Calculated properties

Within HISS, SrGeF (R-3m) is found to have a calculated smallest valence-to-conduction band gap at the same k-point of 1.408 eV.
Within PBEsol, Sr2CdO3 (I4/mmm) (at 8 GPa) is found to have a calculated smallest valence-to-conduction band gap at the same k-point of 2.031 eV.
Within rev-vdW-DF2, Be3Zn3S5Se (P3m1) (+2% biaxial strain in the (0001) plane, other dimensions held) is found to have a calculated smallest valence-to-conduction band gap at the same k-point of 2.193 eV.
Within HSE06, tin monocarbide (P3m1) (+1.6% equibiaxial strain in (0001)) is found to have a calculated smallest valence-to-conduction band gap at the same k-point of 1.426 eV.
InAl3P4 (Pmm2) was studied in HSE06, where its calculated smallest valence-to-conduction band gap at the same k-point equals 2.222 eV.
MoO3 (P63) (+2.4% biaxial strain in the (10-10) plane) was studied in B1WC, where its calculated smallest valence-to-conduction band gap at the same k-point equals 3.859 eV. Measurements on MoO3 (orthorhombic alpha-MoO3, Pnma) find a smallest direct gap of 3.2 eV (nanostructure, diffuse reflectance spectroscopy).
strontium molybdate(VI) (Cmcm) was studied in rev-vdW-DF2, where its calculated smallest valence-to-conduction band gap at the same k-point equals 3.915 eV.
MgGa2HfO6 (R3) (+1.2% uniaxial deformation along [11-20]) was studied in HSE06, where its calculated smallest valence-to-conduction band gap at the same k-point equals 5.412 eV.
Within HISS, Al3B2NAs4 (R3m) (on the lattice of Ga3B2NAs4) (remark: doubtful) is found to have a calculated smallest valence-to-conduction band gap at the same k-point of 0.529 eV.
Within HSE06, Ga2Se2Te (I41md) (+1.5% equibiaxial strain in (100)) is found to have a calculated smallest valence-to-conduction band gap at the same k-point of 2.521 eV.
BeCd2ZnTe4 (R3m) ((0001)-plane biaxial strain: +3%, cell clamped out of plane) was studied in LDA, where its calculated smallest valence-to-conduction band gap at the same k-point equals 0.674 eV.
Within PBEsol, Ge4SnSSe4 (R3m) (+0.75% uniaxial deformation along [1-100]) is found to have a calculated smallest valence-to-conduction band gap at the same k-point of 0.452 eV.
Within r²SCAN+D3(BJ), Li2CdGeBr6 (R3) is found to have a calculated smallest valence-to-conduction band gap at the same k-point of 3.089 eV.
AgHS (Aem2) (-0.75% equibiaxial strain in (100)) was studied in LC-ωPBE, where its calculated smallest valence-to-conduction band gap at the same k-point equals 8.548 eV.
Within HSE06, YO2 (C2/m) is found to have a calculated smallest valence-to-conduction band gap at the same k-point of 6.078 eV.
Within r2SCAN, stannite Cu2ZnSiTe4 (I-42m) (-1.5% uniaxial strain along [110]) is found to have a calculated smallest valence-to-conduction band gap at the same k-point of 0.559 eV. In experiments on unstrained Cu2ZnSiTe4 (stannite, I-42m), the band gap is 1.47 eV (300 K, direct).
zirconium orthogermanate (Cmmm) (-0.8% equibiaxial strain in (010)) was studied in HSE06, where its calculated smallest valence-to-conduction band gap at the same k-point equals 3.230 eV, its E_strained − E_unstrained equals 3.325 meV per atom and its mean in-plane stress (negative in compression) equals -5.828 GPa.
BaCaIn2Al2Te8 (P422) was studied in HSE06, where its calculated smallest valence-to-conduction band gap at the same k-point equals 1.717 eV.
CuCdAlS3 (Cm) (+2% equibiaxial strain in (001)) was studied in LDA, where its calculated smallest valence-to-conduction band gap at the same k-point equals 0.525 eV.
Within HSE06, Na2RhO2F (P-3m1) is found to have a calculated smallest valence-to-conduction band gap at the same k-point of 3.615 eV.
Within r²SCAN+D3(BJ), N2S3O2 (C2/c) (at 6 GPa) is found to have a calculated smallest valence-to-conduction band gap at the same k-point of 1.194 eV.
Within HSE06, MgCd3S4 (P3m1) (-1.5% uniaxial strain along [0001]) is found to have a calculated smallest valence-to-conduction band gap at the same k-point of 2.570 eV, an E_strained − E_unstrained of 1.148 meV per atom and a stress along the uniaxial loading direction (positive for tension) of -0.969 GPa.
Sc3InN4 (Pm-3m) (at 1.5 GPa) was studied in HSE06, where its calculated smallest valence-to-conduction band gap at the same k-point equals 1.787 eV.
Within r2SCAN, cubic trihafnium tetranitride (+3% axial strain along [110] at fixed cross-section) is found to have a calculated smallest valence-to-conduction band gap at the same k-point of 1.369 eV. In the lab, unstrained Hf3N4 (I-43d) shows a band gap of 2.05 eV (soft X-ray absorption and emission spectroscopy).